Calculated properties

hexagonal In2NP (P-6m2) | rev-vdW-DF2 | mean atomic volume: 24.8 Å³ per atom
trigonal ordered In0.5Al0.5As (P3m1) | PBE | theoretical minimum direct energy gap: 0.518 eV
tetragonal lead hafnium titanium oxide (Pb2HfTiO6) (I4/m), under biaxial strain of -1.5% in the (001) plane | PBE | strain perpendicular to the (001) plane: 1.256 %
Ta3NbC4 (C2/m), -0.5% uniaxial strain along [001] | PBE | density of electronic states g(E) within roughly 0.2 eV on either side of the Fermi level: 0.340 states/eV per atom | E_strain: 0.429 meV per atom | uniaxial normal stress (compression negative): -2.422 GPa
monoclinic intermetallic Ru4Ir (Cm), uniaxial strain ε = +1.5% along [010] | MACE-MPA-0 (machine-learned potential) | E_strain: 5.605 meV per atom | uniaxial normal stress (compression negative): 8.376 GPa
tetragonal CdSbInS4 (I-4) | PBE (remark: doubtful: it includes the strain energy of another functional's geometry) | formation energy from the elements: -0.37 eV atom⁻¹
Pt4Ni2Ge2Si (Amm2), -3% biaxial strain in the (001) plane | rSCAN | density of electronic states g(E) within roughly 0.2 eV on either side of the Fermi level: 0.214 states/eV per atom
manganese metagermanate ilmenite | PBE+U | largest local magnetic moment (spin contribution): 4.591 μ_B; vs experiment: ordered moment = 4.6 μB (for Mn, 4.2 K, time-of-flight neutron powder diffraction)
CeTe3 (cerium tritelluride), 2D sheet, strained +1% along both in-plane axes | PBE | largest local magnetic moment (spin contribution): 0.625 μ_B
cubic yttrium aluminum nitride (YAl3N4) (Pm-3m) | PBEsol | mass density: 4.552 g/cc | mean NN distance: 2.176 Å | unit-cell edge length a: 4.351 Å | Y-site bond length averaged over the 6 nearest neighbours: 2.176 Å
FeNiO2 (C2/m), +2% biaxial strain in the (100) plane | PBE | unit-cell edge length a: 5.248 Å | mass density: 6.252 g/cc | maximum first-shell bond length around oxygen: 2.162 Å | strain perpendicular to the (100) plane: -2.483 %
beta-Zr2N2S | PBEsol | unit-cell edge length a: 3.594 Å | c-axis lattice parameter: 12.71 Å | mass density: 5.663 g/cc | mean NN distance: 2.256 Å; vs experiment: a = 3.611, c = 12.818 Å (diffraction)
wurtzite CdTe (P63mc), +1% uniaxial strain along [1-100], other dimensions held | LDA | harmonic average of the effective mass of holes over crystal directions: 0.150 m_e | E_strain: 0.683 meV per atom | uniaxial normal stress (compression negative): 0.651 GPa; vs experiment: unstrained CdTe (F-43m): hole mass = 0.72 mₑ (of the heavy hole)
Pb2ZrTiO6 (P4mm) | CHGNet 0.3.0 (machine-learned potential) (remark: doubtful: it relaxed to a cell whose proportions differ from the given one's by over 8%) | mean atomic volume: 14.6 Å³ per atom
monoclinic PbSi3C3Sn (Cm) | PBE | mean atomic volume: 16.2 Å³ per atom
tetragonal barium indium tin oxide (BaIn2SnO6) (P4/mmm) | MACE-MPA-0 (machine-learned potential) (remark: without LO-TO splitting) | highest optical phonon frequency at Γ: 642 cm-1
trigonal Al3PAsSb (P3m1), under 4 GPa | HSE06@PBE | theoretical bandgap: 0.97 eV
hexagonal hafnium tungsten nitride (HfWN2) (P-6), under biaxial strain of +1.6% in the (0001) plane | PBE | strain perpendicular to the (0001) plane: -0.765 %
HfSnS4 (P2/m), +3% biaxial strain in the (100) plane, other dimensions held | HSE06 | theoretical bandgap: 0.34 eV
monoclinic yttrium hafnium titanium oxide (Y2HfTiO7) (Cm), under biaxial strain of -2% in the (010) plane | SevenNet-l3i5+D3(BJ) (machine-learned potential) | E_strain: 5.815 meV per atom | half-trace of the in-plane stress tensor (compression negative): -2.984 GPa
rhombohedral ordered Mg0.5Zn0.5O (R-3m) | r2SCAN+rVV10 | theoretical minimum direct energy gap: 3.382 eV; vs experiment: Mg0.5Zn0.5O (alloy, P63mc): band gap = 4.5 eV (film)
6H-silicon carbide, applied [11-20]–[0001] shear of +3.6% | GFN1-xTB (tight binding) | harmonic average of the effective mass of holes over crystal directions: 0.951 m_e | E_strain: 5.311 meV per atom | shear stress τ: 4.185 GPa; vs experiment: unstrained SiC (6H, P63mc): hole mass = 1 m_e
orthorhombic Ni8As6BiSb (Fmm2) | PBE | maximum first-shell bond length around antimony: 2.563 Å
cristobalite-type aluminum phosphate (I-4) | MACE-MPA-0 (machine-learned potential) | Voigt–Reuss–Hill shear modulus: 23.60 GPa | isotropic Young's modulus in the Voigt–Reuss–Hill (VRH) scheme: 52.68 GPa | elastic constant C11: 74.70 GPa | elastic constant C12: -27.53 GPa | elastic constant C13: 14.14 GPa | elastic constant C33: 62.34 GPa; vs experiment: AlPO4 (berlinite, P3121): shear modulus = 33 GPa (298 K, isotropic average, constant electric field)